Computed values

## RuCuO4 (#14), (001) surface plane, 10.3 Å slab
HSE06 results
theoretical Eg: 0.00 eV

## Ti5Pt3 (#65), V_Pt (q = 0) (next to 4 Pt and 8 Ti), platinum-rich, 32 atoms/cell
HSE06 results
remark: doubtful: it includes the strain energy of another functional's geometry
formation enthalpy: 3.69 eV

## In5GaP4Sb2 (#156), V_In (q = 0) (site 3 of 5), 36-atom host supercell
mBEEF results
remark: doubtful
net magnetic moment of the simulation cell (spin only): 0.333 μB
largest local spin magnetic moment μ_spin: 0.030 μB

## Rb2TeCl6 (rubidium hexachlorotellurate) (#87), (101) surface plane, 11.8 Å slab
HSE06 results
mean distance to the closest neighbouring atom: 2.734 Å
height difference between the highest and lowest nuclei in the film: 8.967 Å
closest atom–atom distance: 2.516 Å

## CaZrO3, (010) film, about 10 Å thick (on the ordered crystal's own axes)
r2SCAN results
theoretical Eg: 2.20 eV

## MgCd5Te6 (R3), neutral Te vacancy (site 1 of 4), 24-atom cell, from the pure elements
HSE06 results
remark: doubtful: it includes the strain energy of another functional's geometry
formation enthalpy: 3.06 eV

## Zr2Co (#140), Sc_Zr, substituted fraction x = 1/16
r2SCAN results
density of states within about 0.4 eV of the Fermi energy: 1.020 states/eV per atom

## BaCu2Se2 (#62), (001) surface plane, 16.0 Å slab
HSE12s results
theoretical min. direct gap: 1.711 eV
experiment: bulk BaCu2Se2 (Pnma): band gap 1.8 eV (powder, 295 K, diffuse reflectance)

## Sr2FeTaO6, (010) film, approximately 11 Å thick, with Se on the outermost O sites
PBEsol results
density of states within about 0.2 eV of the Fermi energy: 0.279 states/eV per atom
spin polarization around the Fermi energy: -78.85 %
largest local spin magnetic moment μ_spin: 3.655 μB

## B2NP (#26), (110) surface plane, 10.0 Å slab
HSE12 results
IP: 5.82 eV

## Fe3GeTe2 (FGT) (#194), sheet, 2-layer
PBEsol+DMFT results
maximum PM-phase persistent d-shell moment: 1.886 μB
largest instantaneous d-shell magnetic moment: 2.384 μB
quasi-particle mass in units of the bare band mass: 3.440

## InGa2TeSe2 (#8), sheet, 1 ML
r2SCAN+D3(BJ) results
average electron effective mass: 0.18 m0

## Ni8CuSn2Sb (#8), V_Cu (q = 0), 48-atom supercell, referenced to the pure elements
HSE06 results
remark: doubtful: it includes the strain energy of another functional's geometry
formation enthalpy: 0.49 eV

## BaRu2O6 (#55)
SevenNet-l3i5 (machine-learned potential) results
volume: 13.3 Å³ per atom

## CrIr (#187), (11-20) surface plane, 12.0 Å slab
TM results
surface energy per unit area: 3.66 J m-2

## La4Ag3Zn (#123), Au_Zn, substituted fraction x = 1/4
mBEEF results
density of states within about 0.4 eV of the Fermi energy: 0.890 states/eV per atom

## UAsTe (#129), P_Te, substituted fraction x = 1/8
HSE06 results
remark: doubtful: the cells may be in different spin or electronic states, so their differences needn't come from the stated change
density of states within about 0.4 eV of the Fermi energy: 0.313 states/eV per atom
spin polarization around the Fermi energy: 45.20 %
net magnetic moment of the simulation cell (spin only): 18.47 μB
largest local spin magnetic moment μ_spin: 2.543 μB

## InAl2As3 (#9)
PBEsol results
average electron effective mass: 0.07 m0

## V2AlN (#166), (11-20) surface plane, 8.6 Å slab
PBEsol results
density of states within about 0.2 eV of the Fermi energy: 0.861 states/eV per atom

## PuGe3 (#221), (111) surface plane, 9.7 Å slab
PBEsol+D3(BJ) results
remark: not the ground state
magnetic moment per atom: 1.31 μB per atom

## MgTiIrAl (#216), (110) surface plane, 4.4 Å slab
PBEsol+DMFT results
maximum PM-phase persistent d-shell moment: 0.476 μB
largest instantaneous d-shell magnetic moment: 1.671 μB

## Y2Pt3AlSi4 (#115), Pt_Y (q = 0), 30-atom supercell, referenced to the pure elements
PBEsol results
formation enthalpy: 3.41 eV

## WMo2Se2Te4 (P-6m2), P substituting for Te (site 2 of 2), 1 in 16
r2SCAN+rVV10 results
energy of substitution: 0.51 eV

## W2S3Te (#8), sheet, 1 ML
HSE06+D3(BJ) results
remark: doubtful
electron affinity: 4.15 eV